Calculated properties

We ran HSE06@PBE on CsAuBr3 [I4/mmm, #139] (lattice fixed to that of CsAuI3) and found that its calculated band gap is 1.85 eV. In the lab, unstrained CsAuBr3 (I4/mmm) shows a band gap of 1.6 eV (optical measurement). We ran GGA-PBE on LaYO3 [P3m1, #156] and found that its energy of formation is -3.43 eV per atom. When RbBiS2 [R-3m] is calculated with GGA-PBEsol (remark: without LO-TO splitting), the top optical phonon is 250 cm⁻¹. We ran vdW-DF-cx on HfTi2NbN4 [P-6m2, #187] (lattice fixed to that of HfZr2NbN4) and found that its density of states within about 0.2 eV of the Fermi level is 0.477 states/eV per atom.